Simulation summary

Crystal	Space group	Case	Theory	Remark	Result	measured
GeSi3C3Sn	P3m1	+1% uniaxial strain along [1-100]	PBEsol	-	density of states within about 0.2 eV of the Fermi level 0.156 states/eV per atom	-
Gd2CuO4	I4/mmm	-	PBEsol	doubtful	density of states within about 0.2 eV of the Fermi level 0.111 states/eV per atom; spin polarisation near the Fermi level 14.44 %	-
PdNiGe	P63/mmc	-	LDA	-	density of states within about 0.2 eV of the Fermi level 0.589 states/eV per atom	-
CuMnP	P4/nmm	-2.4% uniaxial strain along [100]	WC	-	density of states within about 0.2 eV of the Fermi level 0.285 states/eV per atom; largest spin moment on one atom 2.940 μB	-
In2AlAsSb2	P3m1	-	PBE	-	density of states within about 0.2 eV of the Fermi level 0.043 states/eV per atom	-
Sc2ZnSi	P4/mmm	at 3 GPa	PBEsol	-	density of states within about 0.2 eV of the Fermi level 0.649 states/eV per atom; mean Fermi velocity 2.943 10⁵ m/s	-
cadmium tin phosphide	R3m	-	AM05	-	density of states within about 0.2 eV of the Fermi level 0.130 states/eV per atom	-
epsilon-Fe2N-type tungsten semicarbide	-	+3% biaxial strain in the (0001) plane	PBE	-	density of states within about 0.2 eV of the Fermi level 0.631 states/eV per atom; energy relative to the unstrained cell 31.83 meV/atom; mean in-plane stress, positive in tension 13.16 GPa	-
Au2Ag	P6_3/mmc	-	LDA	-	density of states within about 0.2 eV of the Fermi level 0.251 states/eV per atom	-
ordered NbAs0.5P0.5	Imm2	-	PBEsol	doubtful	density of states within about 0.2 eV of the Fermi level 0.172 states/eV per atom; mean Fermi velocity 3.127 10⁵ m/s	-
Cu2Au2TeSe	Amm2	-	LDA	-	density of states within about 0.2 eV of the Fermi level 0.108 states/eV per atom	-
MnFeNi6	P4/mmm	-0.8% uniaxial strain along [001]	PBE	-	density of states within about 0.2 eV of the Fermi level 0.741 states/eV per atom; spin polarisation near the Fermi level -38.92 %; largest spin moment on one atom 3.371 μB; energy relative to the unstrained cell 0.352 meV/atom; uniaxial stress, positive in tension -1.296 GPa	-
CdSc2PbO6	P-6m2	-	r2SCAN	-	density of states within about 0.2 eV of the Fermi level 0.104 states/eV per atom	-
FePd3	P4/mmm	on the lattice of FeCo3	r2SCAN	-	density of states within about 0.2 eV of the Fermi level 0.497 states/eV per atom; mean Fermi velocity 6.635 10⁵ m/s; spin polarisation near the Fermi level -28.16 %; largest spin moment on one atom 2.952 μB	unstrained FePd3 (Pm-3m): ordered moment 3 μB (for Fe, neutron diffraction)
TaWS2Se2	P3m1	+2.4% biaxial strain in the (0001) plane	r2SCAN+D3(BJ)	-	density of states within about 0.2 eV of the Fermi level 0.413 states/eV per atom; energy relative to the unstrained cell 17.66 meV/atom; mean in-plane stress, positive in tension 5.736 GPa	-
Ni5Zn2Al3	P4/mmm	+1% biaxial strain in the (100) plane	rev-vdW-DF2	-	density of states within about 0.2 eV of the Fermi level 0.493 states/eV per atom	-